Simulation summary

HISS gives a (010) slab of Cd₃SSe₂ (Cc) (6.4-Å-thick slab) an electron affinity of 3.7 eV.
HISS gives a (001) slab of ZrS₂ (Fd-3m) (7.7-Å-thick slab) (remark: doubtful: it includes the strain energy of another functional's geometry) a surface energy of 0.6 J/m2.
hybrid DFT (HSE06) gives Hg at the Tl position (9-fold site) in GdTl₉Te₆ (I4/m) (1 out of 18) (remark: doubtful) a net spin moment of the cell of 14.25 μB and a largest spin moment on one atom of 7.085 μB.
DFT (PBEsol) predicts that the (100) surface of CuBiS2 (Fdd2) (3.8 Å film) has a surface energy of 0.2 J/m2.
DFT (r2SCAN) gives a (110) slab of Sc₄FeGa₃ (P4/mmm) (6.8-Å-thick slab) a density of states within about 0.2 eV of the Fermi level of 0.766 states/eV per atom, a spin polarisation near the Fermi level of -20.14 % and a largest spin moment on one atom of 2.833 μB.
hybrid DFT (HSE06) gives a neutral O interstitial defect in Ca₂MgZnBi₄ (I-4m2) (32-site supercell, all Δμ = 0 relative to the elemental phases) (remark: doubtful: it includes the strain energy of another functional's geometry) a formation energy of -2.6 eV.
DFT (r2SCAN) predicts that Pd₂Au₄In₅Sn₃ (P1) has a calculated band gap of 0.0 eV.
hybrid DFT (HSE06) predicts that a (110) slab of Hf₅RuRh₄ (P4/mmm) (7.0-Å-thick slab) has a density of states within about 0.2 eV of the Fermi level of 0.390 states/eV per atom.
SOGGA gives a (11-20) slab of InAl₃N₂P₂ (P3m1) (8.8-Å-thick slab) an electron affinity of 4.2 eV.
HSE12+SOC gives an isolated sheet of Sn₅S₈Se₂ (C2/m) (2-layer stack) a calculated band gap of 2.0 eV. Measurements on bulk SnS1.6Se0.4 (alloy, P-3m1) find an optical gap of 1.9 eV (300 K, piezoreflectance).
SevenNet-l3i5 (machine-learned potential) predicts that Au₅Ag₄Ge (P4/mmm) has an elastic constant C44 of 14.35 GPa, a Poisson's ratio (Hill average) of 0.439, a longitudinal speed of sound in a polycrystal of 3.045 km/s, a transverse speed of sound in a polycrystal of 1.005 km/s and an elastic Debye temperature of 129.5 K.
DFT (r2SCAN) predicts that W2Fe3Si (P63/mmc) (remark: doubtful) has a bulk modulus of 238 GPa.
hybrid DFT (HSE06) gives V substituting for Ga in TlSe-type InGaTe2 (I4/mcm) (1 in 8) a calculated gap between filled and empty levels of 0.122 eV, a net spin moment of the cell of 2 μB and a largest spin moment on one atom of 2.101 μB.
r²SCAN+rVV10 predicts that a (10-10) slab of Rb₂LiCrBr₆ (P-3m1) (12.6-Å-thick slab) has an ionization potential of 6.0 eV.
N12 gives Pt₃Sn₂ (Pnma) (remark: doubtful: it includes the strain energy of another functional's geometry) a formation energy of -0.5 eV/atom.
GAM gives a (010) slab of Ga₃AlSeTe₅ (Cm) (8.3-Å-thick slab) an electron affinity of 3.8 eV.